Simulation summary

When PbGeCSi (P3m1) (at 3 GPa) is calculated with LDA, the calculated band gap is 0.00 eV. When CaO6SrTi2 (Fm-3m) is calculated with rigid-ion Morse (force field), the volume per atom is 11.7 Å³ per atom. When AlGa2InO6 (R3) (-2.25% uniaxial strain along [1-100]) is calculated with LDA (remark: doubtful), the m_h* (harmonic average over directions) is 1.411 m0. When SnSi3O8 (Cmmm) (+2.4% uniaxial strain along [100]) is calculated with PET-MAD-S 1.6 (machine-learned potential), the volume per atom is 9.0 Å³ per atom. We ran PBEsol on ZrTa6C7 (R-3m) (at 4 GPa) and found that its volumetric change is -1.182 %. When BRh3Y (Pm-3m) (on the lattice of LaRh3B) is calculated with PBE, the DOS near E_F (about ±0.2 eV) is 0.774 states/eV per atom, the ħω_p (directional average) is 3.527 eV and the orientation-averaged ρλ product is 12.38 10⁻¹⁶ Ω m². We ran r2SCAN+rVV10 on CoPdSn4 (P4/mmm) (remark: doubtful: it includes the strain energy of another functional's geometry) and found that its formation enthalpy is -0.20 eV per atom. We ran PET-OMat-S (machine-learned potential) on HfO4W (Pmn2_1) (+2.4% biaxial strain in the (001) plane, other dimensions held) (remark: doubtful: it relaxed to a cell whose proportions differ from the given one's by over 8%) and found that its strain-induced change in total energy is 21.59 meV per atom and its mean in-plane stress σ_∥ (positive = tensile) is 10.93 GPa. We ran r2SCAN+SOC on Zn2AsI (P-6m2) and found that its density of states at the Fermi energy is 0.174 states/eV per atom and its ⟨v_F⟩ is 5.727 10⁵ m/s. When c-HfO2 is calculated with PBE0@PBE, the calculated lowest direct bandgap is 6.414 eV. Measurements on HfO2 (phase not stated) find a smallest direct gap of 5.9 eV. When Ge2OTeZr2 (P4mm) is calculated with r2SCAN, the volume per atom is 18.7 Å³ per atom. We ran PBE on Ag2Au2SSe (Amm2) (remark: doubtful: the gap is so narrow that the bands may be crossed or inverted) and found that its calculated lowest direct bandgap is 0.104 eV. When Co4CuRu (C2/m) is calculated with PBEsol, the magnetization M is 1.02 μB/atom. We ran PBEsol on SiSn (R3m) (+3.6% shear strain between [1-100] and [11-20]) (remark: doubtful) and found that its strain-induced change in total energy is 2.516 meV per atom. We ran PET-OMat-S (machine-learned potential) on ZrSi5N8 (I-4) (remark: doubtful: the cell is unstable against strain in DFT) and found that its second-order elastic constant C44 is 129.2 GPa. When tetragonal O3PbTi (P4mm) is calculated with PBE, the second-order elastic constant C33 is 45.29 GPa, the second-order elastic constant C44 is 34.12 GPa, the ν_H is 0.251, the longitudinal sound velocity v_l (polycrystalline) is 4.010 km/s, the isotropic aggregate V_S is 2.314 km/s and the Debye temperature (elastic) is 316.9 K. Experiment gives O3PbTi (P4mm) a C33 of 66 GPa (tetragonal), a C44 of 65 GPa (single crystal, Brillouin scattering), a Poisson's ratio of 0.2 (perovskite, ceramic, approximate) and a Debye temperature of 337 K (polycrystal, calorimetric, specific heat).